compound & symmetry & case & functional & remark & result & measured \\
\hline
MgCdSn2O6 & R3 & - & PBEsol & doubtful: it includes the strain energy of another functional's geometry & heat of formation -1.83 eV atom⁻¹ & - \\
orthorhombic perovskite barium plumbate & - & -1.5% uniaxial strain along [100], other dimensions held & r2SCAN & doubtful: the gap is so narrow that the bands may be inverted & CBM effective mass 0.50 mₑ & - \\
MnPtSb & F-43m & - & SCAN & - & magnetization M 1.38 Bohr magnetons per atom & saturation moment per atom 1.33 μB (C1_b half-Heusler) \\
Eu2Y3Co5Ga & Cmcm & - & PBE+U & - & calculated gap between occupied and unoccupied bands at the sampled k-points (may overestimate the band gap, reported as 0 below 0.1 eV) 0.00 eV & - \\
ScGa2AlN4 & Cm & - & PET-MAD-S 1.6 (machine-learned potential) & without LO-TO splitting & highest Γ-point phonon frequency 717 cm-1 & - \\
rutile stannic oxide & - & -0.8% biaxial strain in the (001) plane & rigid-ion Morse (force field) & - & V/N 11.8 Å^3/atom & unstrained SnO2 (P42/mnm): volume 11.91 Å³/atom (diffraction) \\
PtPdSe4 & P2_1/c & +2% uniaxial strain along [001], other dimensions held & SCAN & - & calculated bandgap energy 0.23 eV & - \\
AgV2Sb3 & P-4m2 & - & PBEsol & - & elastic stiffness constant C13 61.68 GPa; elastic stiffness constant C33 195.8 GPa; elastic stiffness constant C44 53.02 GPa; maximum local spin moment 0.950 μ_B & - \\